DFT results

- trigonal CdZnSe2 [P3m1]: PET-OMat-S (machine-learned potential) V/N 26.7 Å³ per atom
- orthorhombic Sn3ZnO4 [Pmm2], +2% biaxial strain in the (001) plane: PBE+D3 V/N 18.4 Å³ per atom
- orthorhombic PrFeGe4 [Pmma]: GGA-PBE V/N 18.8 Å³ per atom
- Y2O3 [P21/m]: SevenNet-0 (machine-learned potential) V/N 14.1 Å³ per atom; vs measured: Y2O3 (Ia-3): volume 15.07 Å³/atom (298 K, diffraction)
- Al2PAs [R3m]: GGA-PBEsol V/N 21.6 Å³ per atom
- hexagonal TaNbCN [P63mc], +0.8% biaxial strain in the (0001) plane: GGA-PBEsol V/N 11.1 Å³ per atom
- trigonal FeCo6Ni5 [P3m1]: EAM (force field) V/N 11.1 Å³ per atom
- NbS2 [P-3m1]: PBE+D3(BJ) V/N 18.2 Å³ per atom
- trigonal GeSi2 [P3m1], -2.4% biaxial strain in the (11-20) plane: revPBE V/N 21.0 Å³ per atom
- wurtzite beryllium telluride [P63mc]: r2SCAN meta-GGA V/N 22.7 Å³ per atom
- trigonal WSnC2 [P3m1]: PET-OMat-S (machine-learned potential) V/N 14.7 Å³ per atom
- hexagonal InGaS2 [P-6m2]: PBE+D3(BJ) V/N 23.7 Å³ per atom
- tetragonal Ta2NbCo9 [P4/mmm]: GGA-PBE V/N 12.0 Å³ per atom
- tetragonal Sr2BiAsO6 [I4/m], -4.5% biaxial strain in the (001) plane: PET-OMat-S+D3(BJ) (machine-learned potential) V/N 13.0 Å³ per atom
- tetragonal InGaAl2N4 [P-42m]: MACE-MPA-0 (machine-learned potential) V/N 12.1 Å³ per atom
- cristobalite-type boron phosphate [I-4], +0.75% biaxial strain in the (001) plane: r2SCAN+D3(BJ) V/N 10.4 Å³ per atom; vs measured: unstrained BPO4 (I-4): volume 10.38 Å³/atom (diffraction)
- 4H-Ge [P63/mmc], at 8 GPa: GFN1-xTB (tight binding) V/N 22.2 Å³ per atom; vs measured: Ge (Fd-3m) at ambient pressure: volume 22.64 Å³/atom (298 K, diffraction)
- BaSrCrBiS6 [F-43m]: GGA-PBE V/N 25.1 Å³ per atom
- GaAl4As4Sb [R3m], -0.8% biaxial strain in the (0001) plane: CHGNet 0.3.0 (machine-learned potential) V/N 24.5 Å³ per atom
- Mg2CdZnSe4 [Pm], +2% uniaxial strain along [100]: r2SCAN+D3(BJ) V/N 25.8 Å³ per atom
- rhombohedral Cs2MoCl3Br3 [R3m]: PET-OMat-S (machine-learned potential) V/N 35.7 Å³ per atom
- rock-salt indium(III) nitride [Fm-3m]: r2SCAN meta-GGA V/N 12.6 Å³ per atom; vs measured: InN (P63mc): volume 15.39 Å³/atom (diffraction)
- monoclinic W3Re [P2/m], -1% biaxial strain in the (001) plane: GGA-PBEsol V/N 15.2 Å³ per atom
- monoclinic ZrTi5N6 [C2/m], +1.5% uniaxial strain along [100]: GGA-PBE V/N 10.2 Å³ per atom